Simulation summary

formula, symmetry, case, functional, remark, result, measured
Hg2Zn2S3Se, No. 8, -, B1WC, -, calculated widest gap in the density of states around EF 1.315 eV; calculated HOMO-LUMO energy gap ΔEHL 1.315 eV, -
MgIn2Se4, Fd-3m, "neutral Se interstitial, 28-atom cell", CAM-B3LYP, -, calculated widest gap in the density of states around EF 3.564 eV; calculated HOMO-LUMO energy gap ΔEHL 3.564 eV, -
Cs2RbAlCl6, Fm-3m, -, revPBE0, -, calculated widest gap in the density of states around EF 6.711 eV; calculated HOMO-LUMO energy gap ΔEHL 6.711 eV, -
Sr2TlSbO6, No. 148, -, HISS, -, calculated widest gap in the density of states around EF 3.036 eV; calculated HOMO-LUMO energy gap ΔEHL 3.036 eV, -
SrP2, No. 14, "Te on the P site (TeP) (site 2 of 3), substituted fraction x = 1/24", HSE06, -, calculated widest gap in the density of states around EF 0.506 eV; calculated HOMO-LUMO energy gap ΔEHL 0.000 eV, undoped SrP2 (P21/c): band gap 1.3 eV (UV-vis spectroscopy)
MgTe, Imm2, under +0.5% of biaxial strain in the (110) plane, HSE06, -, calculated widest gap in the density of states around EF 3.219 eV; calculated HOMO-LUMO energy gap ΔEHL 3.219 eV, "unstrained MgTe (zincblende, F-43m): band gap 3.4 eV (direct, low temperature)"
Zn3SSeTe, No. 6, "neutral S vacancy (VS) (site 2 of 2), calculated in a cell of 24 atoms", AM05, -, calculated widest gap in the density of states around EF 0.844 eV; calculated HOMO-LUMO energy gap ΔEHL 0.844 eV, -
Tl2Cu2ZrS4, No. 2, "Sb on the S site (SbS) (3-fold site), substituted fraction x = 1/12", BEEF-vdW, "doubtful: the moment doesn't fit the electron count, so bands are partly filled on this k-mesh", calculated widest gap in the density of states around EF 0.380 eV; calculated HOMO-LUMO energy gap ΔEHL 0.000 eV, -
AgPS4, No. 2, "Ge on the P site (GeP), substituted fraction x = 1/6", mBEEF, "doubtful: the moment doesn't fit the electron count, so bands are partly filled on this k-mesh", calculated widest gap in the density of states around EF 0.607 eV; calculated HOMO-LUMO energy gap ΔEHL 0.000 eV, -
Sr6Cd4GeP7, No. 12, two dopants in close proximity, N12-SX, -, calculated widest gap in the density of states around EF 0.272 eV; calculated HOMO-LUMO energy gap ΔEHL 0.272 eV, -
In7GaAs6Sb2, No. 6, -, HSE06, -, calculated widest gap in the density of states around EF 0.252 eV; calculated HOMO-LUMO energy gap ΔEHL 0.252 eV, -
Zn3STe2, P63mc, "neutral S vacancy, 36-atom cell", Hartree-Fock, -, calculated widest gap in the density of states around EF 7.188 eV; calculated HOMO-LUMO energy gap ΔEHL 7.188 eV, -
Be2SeTe, P-4m2, -, DD-RSH-CAM, -, calculated widest gap in the density of states around EF 2.903 eV; calculated HOMO-LUMO energy gap ΔEHL 2.903 eV, -
Ba2BiNbO6, No. 15, "Ca on the Ba site (CaBa) (site 2 of 2), substituted fraction x = 1/8", HSE06, -, calculated widest gap in the density of states around EF 3.945 eV; calculated HOMO-LUMO energy gap ΔEHL 3.945 eV, "Ba2BiNbO6 (double perovskite, R-3): band gap 2.8 eV (film, 300 K, UV-vis-NIR absorption)"
Ga2Al2PAs3, No. 42, "neutral native As interstitial (As_i), calculated in a cell of 40 atoms", HSE06, -, calculated widest gap in the density of states around EF 0.830 eV; calculated HOMO-LUMO energy gap ΔEHL 0.000 eV, -
WAlO4, C2/m, "Co substituting for Al, 12.5% Co", HSE06, "doubtful: the cells may differ in a second way, such as a distortion that only some of them made, so their differences needn't come from the stated change", calculated widest gap in the density of states around EF 2.026 eV; calculated HOMO-LUMO energy gap ΔEHL 2.026 eV, -
Al5P2Sb3, No. 44, -, HISS+SOC, -, calculated widest gap in the density of states around EF 1.221 eV; calculated HOMO-LUMO energy gap ΔEHL 1.221 eV, -
Al4PAs2Sb, No. 121, -, LDA, -, calculated widest gap in the density of states around EF 1.209 eV; calculated HOMO-LUMO energy gap ΔEHL 1.209 eV, -
AlAgS2, P3m1, "bismuth replacing aluminum, 1 in 9", r2SCAN+rVV10, -, calculated widest gap in the density of states around EF 1.781 eV; calculated HOMO-LUMO energy gap ΔEHL 1.781 eV, "undoped AlAgS2 (chalcopyrite, I-42d): band gap 3.13 eV"
ilmenite ZnSnO3, -, "Cd on the Sn site (CdSn), with 25% cadmium", evGW0@r2SCAN, -, calculated widest gap in the density of states around EF 1.428 eV; calculated HOMO-LUMO energy gap ΔEHL 1.042 eV, "undoped ZnSnO3 (R-3): optical gap 3.7 eV (at an unstated temperature, by optical absorption)"
TlAlMo2O8, P-3m1, -, evGW0@r2SCAN, -, calculated widest gap in the density of states around EF 6.911 eV; calculated HOMO-LUMO energy gap ΔEHL 6.911 eV, -
ZrV2O7, No. 205, "Br on the O site (Br_O) (next to 1 V), substituted fraction x = 1/28", HSE06, -, calculated widest gap in the density of states around EF 2.129 eV; calculated HOMO-LUMO energy gap ΔEHL 2.129 eV; net μ_spin per cell 1 μB; largest on-site spin moment 0.729 μB, "undoped ZrV2O7 (Pa-3): optical gap 2.05 eV (ceramic, 298 K, UV-vis absorption)"
NaLa2RuO6, No. 14, -, HSE06, not the ground state, calculated widest gap in the density of states around EF 2.479 eV; calculated HOMO-LUMO energy gap ΔEHL 2.479 eV; largest on-site spin moment 1.844 μB, "ordered moment 1.87 μB (monoclinic double perovskite, for Ru, 4 K, neutron powder diffraction)"
In3AlO6, No. 187, -, r2SCAN, -, calculated widest gap in the density of states around EF 1.769 eV; calculated HOMO-LUMO energy gap ΔEHL 1.769 eV, -